4H-SiC, under biaxial strain of -1% in the (11-20) plane; PBEsol; strain energy 3.632 meV per atom; direction-averaged in-plane stress σip (positive for tension) -5.614 GPa
rock-salt LiCl (Fm-3m), +1% biaxial strain in the (111) plane; PBEsol (remark: without LO-TO splitting); highest optical phonon frequency at Γ 199 cm⁻¹; vs experiment: LiCl (Fm-3m): highest zone-centre phonon = 201 cm⁻¹ (film, far-infrared transmission)